CaSnSiO5 [C2/c] by r²SCAN+rVV10 -> ΔEf -2.81 eV atom⁻¹
vulcanite CuTe [Pmmn] by OFR2 -> ΔEf -0.06 eV atom⁻¹; vs expt.: formation enthalpy = -23.6 kJ/mol (powder, 298 K, emf)